| Compound | Symmetry | Method | Result | expt. |
|---|---|---|---|---|
| hexagonal Ge2 Ta1 | P6_222, No. 180 | r2SCAN meta-GGA | ωp 3.84 eV; RMS Fermi velocity 4.74 ×10⁵ m/s; bulk resistivity × electron mean free path 17.4 ×10⁻¹⁶ Ω m²; minimum unscreened plasma frequency 3.82 eV; maximum Drude plasma frequency 3.88 eV; ρ0λ along the best axis 16.4 ×10⁻¹⁶ Ω m² | - |
| monoclinic Ba3 Ga4 Ge2 | C2/m, No. 12 | r2SCAN meta-GGA | R at λ = 450 nm 41 %; R at λ = 550 nm 42 %; R at λ = 633 nm 45 %; R at λ = 650 nm 45 % | - |
| CsRb3Zn2Pb2 | Pm | r2SCAN meta-GGA | ⟨V_Bader⟩(Cs) 44.6 Å^3; ⟨V_Bader⟩(Rb) 34.8 Å^3; ⟨V_Bader⟩(Zn) 34.0 Å^3; ⟨V_Bader⟩(Pb) 58.8 Å^3 | - |
| cubic Rh1 Zn4 Zr1 | F-43m, No. 216 | r2SCAN meta-GGA | ε2 at 0.5 eV excluding the intraband (Drude) term 15; ε2 at 0.75 eV excluding the intraband (Drude) term 16; ε2 at 1 eV excluding the intraband (Drude) term 15; ε2 at 1.25 eV excluding the intraband (Drude) term 18; ε2 at 1.5 eV excluding the intraband (Drude) term 22; ε2 at 2 eV excluding the intraband (Drude) term 32 | - |
| orthorhombic Co1 Ga4 La1 | Pmma, No. 51 | r2SCAN meta-GGA | formation enthalpy -0.48 eV atom⁻¹ | - |
| monoclinic C12H16Br2CuN8 | C2/c, No. 15 | r2SCAN+rVV10 | n(H 1s) per atom summed over filled states 0.6; barycentre of the filled part of the H 1s band referenced to the valence band edge Ev -7.27 eV; n(Br 4p) per atom summed over filled states 5.7; barycentre of the filled part of the Br 4p band referenced to the valence band edge Ev -1.02 eV | - |
| tetragonal Ga1 Pt4 Si1 | P4/mmm, No. 123 | r2SCAN meta-GGA | bare Drude plasma energy 6.16 eV; lowest plasmon energy 20.62 eV; plasmonic quality factor −ε1/ε2 at 633 nm 0.30; opaque-surface solar absorptance α_sol 36 %; visible light transmittance of a 10 nm film 21 %; width of the energy range where the principal components of Re ε differ in sign 0.00 eV | - |
| Li4CoH6 | P4/mnc | r2SCAN meta-GGA | logarithmic derivative of the magnetic moment with respect to volume -0.01; B 31.0 GPa | - |
| TiMnB4 | P6/mmm | r2SCAN meta-GGA | real permittivity ε′ at 633 nm 0.75; ε2 at 633 nm 22 | - |
| tetragonal Mg1 Nb1 O6 Pt1 | P4_2nm, No. 102 | r2SCAN meta-GGA | density of states at the Fermi level 0.27 per eV per atom | - |
| triclinic F1 Fe1 O4 S1 | P-1, No. 2 | r2SCAN+U | Néel temperature 104 K; mean-field estimate of the ordering temperature 205 K; ΘCW -230 K; magnon band width 22 meV; spin-wave velocity vsw (maximum) 11 km s⁻¹; minimum spin-wave velocity 3.6 km s⁻¹ | F1 Fe1 O4 S1 (C2/c): Néel temperature 100 K (by magnetic susceptibility), Curie-Weiss temperature -194 K (fitted from 200 to 300 K, from the magnetic susceptibility, on a powder) |
| hexagonal Cu3 Ga2 La1 | P6_3/mmc, No. 194 | r2SCAN meta-GGA | worst-axis resistivity scaling figure of merit ρ0 × λ 16.1 ×10⁻¹⁶ Ω m² | - |
| Cu2O(SO4) | C2/m | HSE06 hybrid DFT | calculated minimum direct energy gap 3.50 eV | - |
| tetragonal Rh3 Ti4 W1 | P4/mmm, No. 123 | r2SCAN meta-GGA | mean atomic volume 15.0 Å^3/atom | - |
| rhombohedral H8 K3 Rb5 | R-3m, No. 166 | r2SCAN+rVV10 | me* (∥ ab) 0.55 m_0; electron mass parallel to the c-axis 0.48 m_0 | - |
| tetragonal Al1 Ga5 Sn1 | P4/mmm, No. 123 | r2SCAN meta-GGA | ε2 at 3 eV excluding the intraband (Drude) term 7.7; ε2 at 5 eV excluding the intraband (Drude) term 2.0 | - |